hybrid DFT (HSE06) gives RbAlS2 (110) in Ama2, orthorhombic (10.5 Å thick film) a calculated band gap Eg of 3.61 eV. DFT (r2SCAN) predicts that a neutral Cu-on-Al antisite (Cu_Al) (8-fold site) in ScTiCu4Al2 in P4/mmm, tetragonal (supercell of 32 atoms) has a D(E) averaged from about 0.4 eV below to about 0.4 eV above EF of 0.350 states/eV per atom. DFT (LDA) gives a 2D sheet of CaTlBr3 in P2_1/m, monoclinic (1 ML) an ionization potential (IP) of 6.62 eV. r²SCAN+SOC predicts that a neutral In vacancy defect (Vac_In) (site 1 of 3) in In5Al in Cmmm, orthorhombic (supercell of 36 atoms) has a D(E) averaged from about 0.4 eV below to about 0.4 eV above EF of 0.445 states/eV per atom. hybrid DFT (HSE06) gives the (11-20) surface of Ta2NbWC2 in P3m1 (6.2 Å film) (remark: doubtful: it includes the strain energy of another functional's geometry) an E_surf of 3.79 J m⁻². hybrid DFT (HSE06) predicts that Ba substituting for Rb (Ba_Rb) in Rb2PdH6 in Fm-3m, cubic (1-in-8 replacement) (remark: doubtful) has a net spin magnetisation per cell of 0.250 μ_B and a largest single-site spin moment (m_max) of 0.013 μ_B. hybrid DFT (HSE06) predicts that CaFeOSe in Pnma, orthorhombic has a calculated widest DOS gap near the Fermi level EF of 3.068 eV, a calculated energy gap between occupied and unoccupied states of 3.068 eV and a largest single-site spin moment (m_max) of 3.295 μ_B. Measurements on CaFeOSe (Pnma) find a band gap of 1.83 eV (orthorhombic layered, corner-shared FeSe2O2 tetrahedra, single crystal, 300 K, single-crystal optical absorption). Measurements on CaFeOSe (Cmc21) find an ordered moment of 3.52 μB (for Fe, 5 K, powder neutron diffraction). rev-vdW-DF2 gives Ba5Ga5Sn in P-6m2, hexagonal (remark: doubtful) a D(E) averaged from about 0.4 eV below to about 0.4 eV above EF of 0.414 states/eV per atom. DFT-PBEsol gives Mg2AsP7 in P1 (remark: doubtful: the gap is so narrow that the bands may be inverted) a CBM effective mass of 0.37 m_e. optB88-vdW gives a neutral S vacancy defect (Vac_S) (site 6 of 8) in TaW2MoS8 in P1, triclinic (supercell of 24 atoms) (remark: doubtful: the average over energy may be far from the value at the Fermi level itself, and can even change the other way) a D(E) averaged from about 0.4 eV below to about 0.4 eV above EF of 0.165 states/eV per atom. PBEsol+DMFT predicts that P substituting for C (P_C) (site 4 of 6) in ordered NbW1.5Mo0.5C3 in Pmm2, orthorhombic (dopant: P, 8.33%) has a maximum long-time d-shell magnetic moment in the paramagnetic phase of 0.091 μ_B and a largest instantaneous d-shell magnetic moment of 1.713 μ_B. rVV10 predicts that a 2D sheet of ordered BiSbS0.5Te2.5 in P2/m, monoclinic (2-layer stack) has a cleaving energy of 0.43 J m⁻². r²SCAN+rVV10 gives ordered Hf0.5Ti0.5Ni (010) in P2_1/m, monoclinic (9.9 Å thick film) a D(E) averaged from about 0.2 eV below to about 0.2 eV above EF of 0.830 states/eV per atom. r²SCAN+rVV10 predicts that ordered LiTa1.75Nb1.25O8 in P1, triclinic has a calculated band gap Eg of 3.81 eV. optB88-vdW gives Hf substituting for Sn in Ti3Sn in Pm-3m (1 in 8) (remark: doubtful: it includes the strain energy of another functional's geometry) a substitution energy of 1.14 eV. HSE03 gives ordered Mg0.5Zn0.5S (100) in Pmn2_1, orthorhombic (11.7 Å thick film) a calculated minimum direct band gap of 3.826 eV. DFT (r2SCAN) gives Se substituting for O (Se_O) (site 3 of 3) in WAlO4 in C2/m, monoclinic (1-in-24 replacement) a substitution energy of 7.89 eV. PET-OMat-S (machine-learned potential) gives Ga2AlNP2 (100) in I-4m2, tetragonal (3.6 Å thick film) an E_surf of 0.54 J m⁻². DFT-PBEsol gives Pt6Ga8Ge (10-11) in R-3, rhombohedral (11.8 Å thick film) a WF of 4.73 eV. PBEsol+SOC gives the (11-20) surface of Eu2O2S in P-3m1 (3.8 Å film) a net magnetic moment μ of 2.38 Bohr magnetons per atom. HSE12 predicts that CoPt2Pd (11-20) in R-3m, rhombohedral (4.1 Å thick film) has a net magnetic moment μ of 0.97 Bohr magnetons per atom. DFT (r2SCAN) gives CaScNi2Al4 (010) in Amm2, orthorhombic (6.0 Å thick film) a WF of 3.84 eV. rev-vdW-DF2 gives a neutral S vacancy (site 2 of 5) in Hf2Zr2S5Te3 in P1 (24-atom cell) a D(E) averaged from about 0.4 eV below to about 0.4 eV above EF of 0.429 states/eV per atom. hybrid DFT (HSE06) gives La substituting for Nb (La_Nb) in trigonal LiNbO3 (1-in-8 replacement) a substitution energy of 4.82 eV.